Compound, Space group, Case, Method, Remark, Result, lab value
Ba₅IrO₈, "P1̄, #2", -, r²SCAN, -, energy above competing phases 20 meV/atom, -
CuGeO₃, "Pmma, #51", -, HSE, -, calculated band gap 4.18 eV, "band gap 3.5 eV (orthorhombic chain germanate, optical absorption)"
Fe₃Al₄, "C2/m, #12", -, r²SCAN, -, density 4.85 g/cm³; energy above competing phases -3 meV/atom; cohesive energy 4.30 eV/atom; states at Fermi level 0.28 per eV per atom, -
Ba₅As₃O, "I4/mcm, #140", -, HSE, -, calculated least direct gap 0.84 eV, -
KS₉, "C2, #5", -, r2SCAN+rVV10, -, mean surface energy of the equilibrium shape 0.15 J/m²; formation energy of a 5 nm particle -0.172 eV per atom, -
MnGeO₄, "Pbcn, #60", -, HSE, -, calculated band gap 3.67 eV, -
KAgCuSbS4, I-4, -, HSE06+D3, -, formation energy -0.48 eV per atom, -
Ba₄TiBi₄, "P4₂/nmc, #137", -, HSE, -, calculated least direct gap 1.01 eV; calculated band gap with spin-orbit coupling 0.55 eV, -
Nd8BiO4(AsO4)7, P1, -, r²SCAN, -, formation energy -2.48 eV per atom, -
Ni2TiSi2O8, P21/c, element: Li, r2SCAN+U, -, mean binding energy of Li in the voids 2.84 eV; mean voltage on filling with Li 2.84 V; swelling on filling with Li 1.0 %; energy above rivals once filled with Li 94 meV per atom, -
TiSi₂O₆, "P1̄, #2", -, r²SCAN, -, net magnetic moment 0.00 μB per atom, -
Nb₂CoOsSn₂(110), "I4̄2d, #122", -, r²SCAN, -, work function 4.35 eV, -
Bi₂Mg₇NiO₁₁, "Aem2, #39", -, r2SCAN+U, -, bulk modulus 113 GPa, -
Ac₄Be₃O₉, "I2₁3, #199", -, HSE, -, calculated band gap 5.23 eV, -
CuSc₅O₈, "F4̄3m, #216", -, HSE, -, calculated band gap 2.99 eV, -
Hf5Zr6N15, C2/m, -, r²SCAN, -, calculated band gap 0.00 eV, -
BiCu₃Mg₂O₆, "C2/m, #12", -, HSE, -, net magnetic moment 0.00 μB per atom, -
CrW₂N₃(116), "Cmcm, #63", -, r²SCAN, -, work function 4.10 eV, -
Mg₅Zn₂O₇, "Pmmn, #59", -, r²SCAN, -, bulk modulus 174 GPa, -
IrSiSe, "P2₁/c, #14", -, G0W0 from r2SCAN (with r2SCAN's spin-orbit coupling added), -, calculated least direct gap by G0W0 with spin-orbit coupling 1.69 eV; calculated excess of the least direct gap over the band gap by G0W0 with spin-orbit coupling 0.14 eV, -
Si₇C₇H₉, "Cm, #8", -, r²SCAN, -, volume 11.1 Å³ per atom, -
Cu2ZnSiO4, I-42d, (110) surface, r²SCAN, may be polar, surface energy 1.06 J/m², -
Ni₆Mo₂Sb₂O₁₇, "R32, #155", -, r2SCAN+U+rVV10, the magnetic order is undecided, net magnetic moment 0.15 μB per atom, -
TiMnSi, "P6̄2m, #189", -, r²SCAN, -, largest atomic moment 3.07 μB; magnetisation 0.67 T; size of the spin polarisation at Fermi level 29 %; lead of parallel spins over the best other order 80 meV per magnetic atom, -